Computed values

[PET-OMat-S+D3(BJ) (machine-learned potential)] AlIn2P3 (010) (Cm), t_film = 12.2 Å: surface energy σ = 0.9 J/m2
[r2SCAN+SOC] Nb2Si6W (C222), neutral vacant Nb site, 36-atom simulation cell: DOS near EF (about ±0.4 eV) = 0.270 states/eV per atom
[PET-MAD-S 1.6 (machine-learned potential)] AgScSn (10-10) (P63mc), t_film = 3.9 Å: surface energy σ = 1.3 J/m2
[DFT (r2SCAN)] pyrite-type GeN2, Te on the Ge site, site fraction 1/8: cell parameter a = 4.786 Å, mean distance between the dopant and its 6 nearest neighbours = 2.226 Å, atomic volume change ΔΩ/Ω0 = 6.742 %
[mBEEF] AsIn4NP2 (P1), Ru on the In site (site 3 of 4), site fraction 1/16 (remark: doubtful: it includes the strain energy of another functional's geometry): substitution energy E_sub = 2.1 eV
[DFT-PBEsol] AuIn2Ni (10-10) (P-3m1), t_film = 10.8 Å: surface energy σ = 0.9 J/m2
[rVV10] F12MnTa2 (P-1), 2D slab, 1-layer: largest local spin magnetic moment μ_spin = 4.362 Bohr magnetons
[DFT (LDA)] PdZn5 (P-62m), neutral vacant Pd site, 36-site supercell, μ_Pd at the Pd-rich limit (remark: doubtful: it includes the strain energy of another functional's geometry): defect formation enthalpy ΔHf = 2.1 eV
[DFT-PBEsol] La2Os4GaCu3C2 (I4mm): volume per atom = 15 A^3/atom
[DFT-PBEsol] ordered Sn0.4Ge0.6S0.4Se0.6 (Cm): cell parameter a = 13.38 Å, cell length b = 3.981 Å, c-axis lattice parameter = 9.804 Å
[hybrid DFT (HSE06)] chalcopyrite silver gallium diselenide, Hg on the Ag site, site fraction 1/10: calculated largest Eg near the Fermi energy = 1.092 eV, calculated E_LUMO − E_HOMO = 0.000 eV; vs measured: undoped AgGaSe2 (I-42d): band gap 1.8 eV (powder, optical band gap)
[hybrid DFT (HSE06)] Br6CdMn2 (C2/m), 2D slab, 2-layer-thick film: calculated E_gap = 4.1 eV
[hybrid DFT (HSE06)] LiScF4 (lithium scandium tetrafluoride) (I41/a), (001) surface, t_film = 5.0 Å: calculated E_gap = 9.2 eV
[DFT (LDA)] AgAl, (100)-oriented film, approximately 9 Å thick, {110} in cubic notation, with gallium replacing the outermost aluminum (remark: doubtful): DOS near EF (about ±0.2 eV) = 0.367 states/eV per atom
[HISS] ScAsSe (Pnma), (001) surface, 13.6 Å film: calculated Eg (direct) = 1.320 eV
[DFT (r2SCAN)] Ca3Au8Sn3 (P-1), neutral Ca vacancy (next to 11 Au and 5 Sn), 28-atom cell: average nearest-neighbor outward relaxation at the defect site = -0.003 Å, maximum host-atom displacement = 0.349 Å
[DFT (r2SCAN)] I5InTl4 (010) (Immm), t_film = 3.4 Å: E_vac − E_VBM = 5.3 eV
[DFT (r2SCAN)] AsCa2H (100) (P4/nmm), t_film = 4.4 Å: CBM depth below vacuum = 1.4 eV
[hybrid DFT (HSE06)] PtSi2Y3Zn3 (10-10) (P-62m), t_film = 17.6 Å (remark: doubtful: it includes the strain energy of another functional's geometry): surface energy σ = 1.5 J/m2
[SOGGA11] Co2B (dicobalt boride) (I4/mcm), P on the B site, site fraction 1/8 (remark: doubtful: it includes the strain energy of another functional's geometry): substitution energy E_sub = -0.1 eV
[r2SCAN+D4] B4GaP4Sb (I-4), neutral vacant P site, 30-atom cell, chemical potentials of the pure elements (remark: doubtful: it includes the strain energy of another functional's geometry): defect formation enthalpy ΔHf = 4.7 eV
[hybrid DFT (HSE06)] In5La6Zn (100) (Cmmm), t_film = 8.2 Å: calculated E_gap = 0.0 eV
[DFT-PBEsol] Cs2CaCdI6, (10-10) film, about 7 Å thick: E_vac − E_VBM = 5.5 eV
[DFT (r2SCAN)] AsGePZn (Cc): direction-averaged hole mass mh (harmonic mean) = 0.173 m₀
[hybrid DFT (HSE06)] Hf4N5Nb (I4/m), neutral vacant N site (next to 5 Hf and 1 Nb), 30-atom cell, chemical potentials of the pure elements (remark: doubtful: it includes the strain energy of another functional's geometry): defect formation enthalpy ΔHf = 3.2 eV
[r2SCAN+rVV10] brownmillerite-type C2A, Co on the Al site (4-fold site), site fraction 1/8: calculated E_LUMO − E_HOMO = 1.399 eV
[optPBE-vdW] CaRuO3 (calcium ruthenium trioxide), (001)-oriented film, approximately 8 Å thick, with S on the outermost O sites: electron work function = 4.8 eV
[optB88-vdW] HfNSc (P3m1): DOS near EF (about ±0.2 eV) = 0.739 states/eV per atom, mean carrier speed at the Fermi energy = 2.679 10⁵ m/s
[DFT (r2SCAN)] Co3Si (P63/mmc), Zn substituting for Si, 1 in 6 (remark: doubtful: the cells may be in different spin or electronic states, so their differences needn't come from the stated change): cell parameter a = 4.944 Å, c-axis lattice parameter = 4.054 Å, mean distance between the dopant and its 12 nearest neighbours = 2.483 Å, atomic volume change ΔΩ/Ω0 = 5.906 %
[DFT (r2SCAN)] SScSe (110) (C2/m), t_film = 14.5 Å: surface energy σ = 0.8 J/m2
[AM05] Ti3NbPt12 (P4/mmm), neutral Ti vacancy (site 1 of 2), 32-atom cell: DOS near EF (about ±0.4 eV) = 0.533 states/eV per atom
[r2SCAN+SOC] Sr2YSbO6 (P21/c), (010) surface, 8.8 Å film: E_vac − E_VBM = 5.9 eV